Calculated properties

We ran evGW0@PBEsol on AgSeO₃ (space group P2₁/m) and found that its theoretical minimum direct band gap is 1.946 eV. When WMoSSe$_3$ (space group P2$_1$/m, #11) (at 0.5 GPa) is calculated with rev-vdW-DF2, the theoretical minimum direct band gap is 1.187 eV. When the magnesium zinc oxide MgZn$_2$O$_3$ (space group I$\bar{4}$m2, #119) is calculated with HSE06@PBE, the theoretical minimum direct band gap is 3.245 eV. Experimentally, MgZn2O3 (alloy, P63mc) has a band gap of 3.99 eV (film, optical transmission). We ran DD-RSH-CAM on LiH$_3$NBr (space group P2$_1$, #4) and found that its theoretical minimum direct band gap is 7.828 eV.